{"formula": "Be2Mg5S4Se3", "sg": "#160", "xc": "mBJ", "hole conductivity effective mass (directional harmonic mean) [m0]": 0.815}
{"formula": "Ni3Ga", "sg": "#139", "xc": "TASK", "electronic DOS in a window of about ±0.2 eV centered on the Fermi energy [states/eV per atom]": 1.169, "mean Fermi velocity ⟨vF⟩ [10⁵ m/s]": 2.027}
{"formula": "ordered Hf0.5Ti0.5NbO4", "sg": "#10", "xc": "r2SCAN meta-GGA", "reflectance R at λ = 589 nm [%]": 6.993, "n at 589 nm": 1.717, "extinction coefficient k at 589 nm": 0.045, "n at 193 nm": 1.870, "extinction coefficient k at 193 nm": 1.009}
{"formula": "Mg3La2O6", "sg": "#160", "xc": "AM05", "CBM effective mass [m0]": 0.57}
{"formula": "Ag3BiO4", "sg": "#215", "xc": "optPBE-vdW", "atomic volume [Å³/atom]": 18.0}
{"formula": "NaYbSe2", "sg": "#194", "xc": "PBE0", "remark": "4f levels left out", "theoretical VBM–CBM gap [eV]": 3.39, "lab value": "NaYbSe2 (R-3m): band gap 1.9 eV (optical absorption)"}
{"formula": "Sn2GePb", "sg": "#187", "xc": "r2SCAN meta-GGA", "electronic DOS in a window of about ±0.2 eV centered on the Fermi energy [states/eV per atom]": 0.137}
{"formula": "ordered Cd0.5Mg0.5Se", "sg": "#156", "xc": "PBEsol+D3(BJ)", "hole conductivity effective mass (directional harmonic mean) [m0]": 0.417}
{"formula": "Sc2MnCuC", "sg": "#123", "xc": "r2SCAN meta-GGA", "remark": "not the ground state", "magnetic moment per atom [μB per atom]": 0.59}
{"formula": "PbCdSe2", "sg": "P63mc", "case": "-1.5% uniaxial strain along [11-20]", "xc": "GGA-PBEsol", "theoretical VBM–CBM gap [eV]": 0.93}
{"formula": "Co2Pt2PdNi", "sg": "#99", "xc": "GGA-PBEsol", "magnetic moment per atom [μB per atom]": 0.91}
{"formula": "fcc Ar", "xc": "rVV10", "atomic volume [Å³/atom]": 34.5}